Computed values

K₃TaSeTe₃ [R3m], +0.5% uniaxial strain parallel to [0001] by r2SCAN meta-GGA -> volume 38.2 Å³/atom
Ba₂Pd₂Ag [C2/c] by r2SCAN meta-GGA -> bulk modulus 47 GPa
B₄BiAsSb₂ [Amm2], -0.8% isotropic strain within the (001) plane by HSE06 hybrid DFT -> lattice constant a 3.631 Å, lattice constant b 7.269 Å, lattice constant c 10.40 Å, density 6.907 g/cm³, mean distance to the nearest neighbour 2.168 Å, shortest distance from As to its first shell of neighbours 2.106 Å
ScPbIO6 [P312] by GW (G0W0@HSE06) -> calculated band gap 4.61 eV
TaTe₂ [Fmm2] by rev-vdW-DF2 -> density of states within about 0.2 eV of the Fermi level 0.944 states/eV per atom, mean Fermi velocity 2.538 10⁵ m/s
Sc₂SbS [R3̄m] by vdW-DF3-opt1 -> density of states within about 0.2 eV of the Fermi level 0.480 states/eV per atom, mean Fermi velocity 4.608 10⁵ m/s
SrPdFeAs₂ [F222], +2.4% uniaxial strain parallel to [001] by PBEsol+DMFT -> largest lasting moment of a d shell in the paramagnet 1.914 μB, largest instantaneous moment of a d shell 2.384 μB
AgIrS₂ [P3̄m1], lattice parameters set to NaIrS₂ values by GW (G0W0@HSE06) -> calculated smallest direct gap 1.493 eV
AlWTiHf2N5 [Imm2], +1% uniaxial strain along [010] by r2SCAN meta-GGA -> lattice constant a 3.027 Å, lattice constant b 4.405 Å, lattice constant c 15.48 Å, density 11.03 g/cm³, mean distance to the nearest neighbour 2.116 Å, shortest distance from Hf to its first shell of neighbours 2.144 Å
CdIn2S4 [R-3m] by r2SCAN+D3(BJ) -> mean electron mass 0.33 m_e; vs experiment: CdIn2S4 (phase not stated): electron mass = 0.19 m_e (70 to 500 K, Hall and Seebeck effects)
MnGe [P6/mmm] by DFT-LDA -> net moment 0.76 μB/atom; vs experiment: MnGe (cubic B20 (FeSi type), P213): saturation moment per atom = 1 μB (ceramic, high-field magnetisation)
stibivanite (Sb2VO5) [C2/c], spins ferromagnetic by HSE06 hybrid DFT -> net moment 0.12 μB/atom